Computed values

* La5Cu4P4O4Cl2 (space group I4/mmm), neutral Cl-on-Cu antisite, 38-atom cell, from the pure elements: PET-OMat-S (machine-learned potential) (remark: doubtful: the cell, or its vacuum, may be too small for this result) E_form 0.70 eV
* hexagonal GaTe, Mn_Ga center, 1 in 16: sX-LDA (remark: doubtful: the moment doesn't fit the electron count, so bands are partly filled on this k-mesh) calculated largest Eg near the Fermi energy 0.258 eV, calculated energy separation between the highest filled and lowest empty states 0.000 eV, net spin magnetic moment per cell 4.5 μ_B, largest local spin magnetic moment μ_spin 4.628 μ_B; vs measured: GaTe (P63/mmc): smallest direct gap = 1.45 eV (film, optical transmission)
* triclinic Zr3Ti2S10 (space group P-1, triclinic): r2SCAN+D3(BJ) calculated largest Eg near the Fermi energy 0.642 eV, calculated energy separation between the highest filled and lowest empty states 0.642 eV
* HgBi2 (space group P-3m1): r2SCAN+D3(BJ)+SOC electronic density of states near the Fermi level (within about 0.2 eV) 0.419 states/eV per atom
* monoclinic PbCd2SeTe2(010) slab (space group Cm, monoclinic), 11.3 Å film: HSE06 calculated lowest direct bandgap 2.056 eV
* WRhPt3Ni (space group Cmcm): HSE06 calculated energy band gap 0.00 eV
* triclinic Zr5N2 (space group P-1, triclinic), neutral O_i center, 28-atom cell: r2SCAN-L electronic density of states near the Fermi level (within about 0.4 eV) 0.647 states/eV per atom
* cubic Rb2CaCdF6 (space group Fm-3m, cubic), neutral V_Cd center, 40-atom cell: PBEsol calculated largest Eg near the Fermi energy 5.246 eV, calculated energy separation between the highest filled and lowest empty states 0.000 eV
* tetragonal TaAs (space group I41md, tetragonal), In_Ta center, 1 in 18: PET-OMat-S (machine-learned potential) substitution energy E_sub 3.10 eV
* μ-phase Ta7Ni6(10-11) slab, 12.5 Å film: HISS electronic density of states near the Fermi level (within about 0.2 eV) 0.644 states/eV per atom
* monoclinic Cd6SSe4Te(100) slab (space group C2, monoclinic), 12.9 Å film: r2SCAN electron affinity (EA) 4.32 eV
* ZnAs2 (space group Pna21): HSE06 (remark: doubtful: it includes the strain energy of another functional's geometry) heat of formation -0.24 eV/atom; vs measured: ZnAs2 (P21/c): formation enthalpy = -7.6 kcal/mol (298 K)
* hexagonal Ti6IrGe2 (space group P-62m, hexagonal), neutral O_i center, 27-atom cell: r2SCAN+D3(BJ) electronic density of states near the Fermi level (within about 0.4 eV) 0.831 states/eV per atom
* rhombohedral Y3AlO (space group R-3m, rhombohedral), Fe_Al center, 1 in 7: PBEsol electronic density of states near the Fermi level (within about 0.4 eV) 0.557 states/eV per atom, spin polarization ratio near the Fermi energy -9.44 %, largest local spin magnetic moment μ_spin 2.647 μ_B
* Mg2SiTe4 (space group I-42m): r2SCAN calculated largest Eg near the Fermi energy 1.898 eV, calculated energy separation between the highest filled and lowest empty states 1.898 eV
* FeB-type HfSi (space group Pnma, orthorhombic), neutral V_Hf center, 32-atom cell, Si-rich: r2SCAN E_form 1.95 eV